Calculated properties

- BiNaO2 (space group R-3m): r²SCAN ΔEf -1.36 eV atom⁻¹
- BPtTc (space group R-3m): PBEsol theoretical density 14.26 g/cc, electronic DOS g(EF) 0.82 per eV per atom
- SbTe (space group P-3m1): rev-vdW-DF2 net magnetization 0.00 μB/atom
- GaHKSb (space group P3m1), temperature: 600, bands: hse06, carriers: electrons, doping: 19: strained cells' levels (r2SCAN, without spin-orbit coupling) conduction-band deformation potential 6.6 eV
- Ca3N5 (space group I4/mmm): r²SCAN theoretical density 2.91 g/cc, atomisation energy per atom 4.35 eV atom⁻¹
- CsLuRa2S4 (space group Cmmm): HSE06 theoretical bandgap 3.01 eV
- B4IrRh4Sr2 (space group Fmmm): isotropic Eliashberg theory in r2SCAN superconducting critical temperature Tc from the isotropic Eliashberg equations 3.8 K
- γ-Cl2Pd, temperature: 600, doping: 21: a constant relaxation time in r2SCAN with spin-orbit coupling Seebeck coefficient at 600 K and an electron concentration of 10²¹ cm⁻³ in the constant relaxation time approximation -85 μV K⁻¹, S (p-type, 10²¹ cm⁻³, 600 K, constant τ) 154 μV K⁻¹
- Al2CaP2 (space group P63/mmc): HSE06 theoretical bandgap 0.84 eV
- CeCu2P2 (space group P-3m1), temperature: 600, doping: 21: r²SCAN electron conductivity effective mass at n = 10²¹ cm⁻³ and 600 K 37.38 m_0, Fermi surface complexity factor at an electron concentration of 10²¹ cm⁻³ and 600 K 0.2, (S²σ)_max for electron doping along the highest-PF axis (CRTA, τ = 10 fs, T = 600 K) 4.6 μW/(cm K²), hole transport effective mass at 600 K and a carrier density of 10²¹ cm⁻³ 1.49 m_0, Nv*K* (p = 10²¹ cm⁻³, T = 600 K) 7.1, p-type PF_max (best axis, 600 K, τ = 10 fs) 88.1 μW/(cm K²)
- As3Cd2KMg2 (space group P-4m2): PBEsol net magnetization 0.00 μB/atom
- BeH2(112) surface (space group I-42d): r²SCAN surface energy σ 0.43 J/m^2
- CdCsSe3Y (space group Cmcm): r²SCAN cell volume per atom 32.1 Å^3/atom [experimental value: volume = 30.91 Å³/atom (153 K, diffraction)]
- BaO3Te (space group P21/m): r2SCAN+rVV10 theoretical minimum direct band gap 3.12 eV [experimental value: smallest direct gap = 3.8 eV (powder, diffuse reflectance)]
- GaNaS2 (space group I-42d): r²SCAN static relative permittivity 8.0
- CoCsO6Ti2 (space group P-31m): r2SCAN+rVV10 net magnetization 0.00 μB/atom